r2SCAN gives NaInTe (space group #62) a bulk modulus of 19 GPa.
PBEsol gives SrY₉Ga₂S₈ (space group #10) a bulk modulus of 84 GPa.
PBEsol gives CaCu₄P₂ (space group #136) a bulk modulus of 123 GPa.
r2SCAN predicts that Na₁₁Zr₂₄N₃₆ (space group #47) has a bulk modulus of 180 GPa.
r2SCAN gives SnWO4 (space group Pnna) a bulk modulus of 82 GPa. When it is measured, the bulk modulus is 73.6 GPa (synchrotron powder XRD in a diamond-anvil cell).
r2SCAN predicts that Al₄GeSe₂ (space group #166) has a bulk modulus of 26 GPa.
r2SCAN gives CsSc₄Ir₁₂Zn₂Sn₂ (space group #123) a bulk modulus of 95 GPa.
r²SCAN+rVV10 gives TlAg₃F₆ (space group #14) a bulk modulus of 55 GPa.
r2SCAN gives Cs₂Hf₄Zr₂C₃O₆ (space group #14) a bulk modulus of 111 GPa.
r2SCAN gives La₂GeTe (space group #166) a bulk modulus of 55 GPa.
r²SCAN+U predicts that ZnV₂O₆ (space group #15) has a bulk modulus of 10 GPa. Measurements on ZnV2O6 (monoclinic ambient phase, C2/m) find a bulk modulus of 129 GPa (300 K, high-pressure synchrotron powder XRD).
r2SCAN predicts that TaVO₄ (space group #109) has a bulk modulus of 232 GPa.
PBEsol predicts that VMoC (space group #33) has a bulk modulus of 291 GPa.
r2SCAN gives MgTiPt₂ (space group #139) a bulk modulus of 181 GPa.
PBEsol gives LiGeB₆ (space group #64) a bulk modulus of 160 GPa.
r2SCAN gives AlF₃ (space group #11) a bulk modulus of 45 GPa. Experimentally, AlF3 (R-3c) has a bulk modulus of 53.06 GPa (powder, 295 K, diamond-anvil X-ray diffraction).
r²SCAN+rVV10 predicts that CdZn3S4 (space group Pmn21) has a bulk modulus of 76 GPa.
r²SCAN+rVV10 gives Ta₃Ru₈Al₃Sn₂ (space group #221) a bulk modulus of 253 GPa.
PBEsol gives LuHf₂Ta₄N₈ (space group #10) a bulk modulus of 248 GPa.
r2SCAN predicts that Ta₂NiAl₃ (space group #194) has a bulk modulus of 183 GPa.
r2SCAN predicts that CdAl3Sb3Te (space group Pmm2) has a bulk modulus of 51 GPa.
r²SCAN+U+rVV10 predicts that Cu₃Ga₉O₁₆ (space group #2) has a bulk modulus of 183 GPa.
r2SCAN gives CaY₇Si₃O₁₆(AsO₄) (space group #1) a bulk modulus of 92 GPa.
r²SCAN+rVV10 gives Na₈Au₂Te₅Cl₃₀ (space group #2) a bulk modulus of 13 GPa.
r²SCAN+D4 gives beta-GaGeTe a bulk modulus of 31 GPa.
r2SCAN gives CaAg₅Al₇ (space group #44) a bulk modulus of 92 GPa.
r2SCAN predicts that ScHfCuAl₃ (space group #164) has a bulk modulus of 114 GPa.
r2SCAN gives Sc4SiTe4 (space group I4/m) a bulk modulus of 41 GPa.
r²SCAN+rVV10 predicts that KNaAl2Te2S2 (space group C2/c) has a bulk modulus of 21 GPa.
r2SCAN gives Sr3MoO6 (space group R-3) a bulk modulus of 102 GPa.
r2SCAN gives MgCoGe (space group #129) a bulk modulus of 90 GPa.
r2SCAN predicts that NiIr (space group I41/amd) has a bulk modulus of 292 GPa.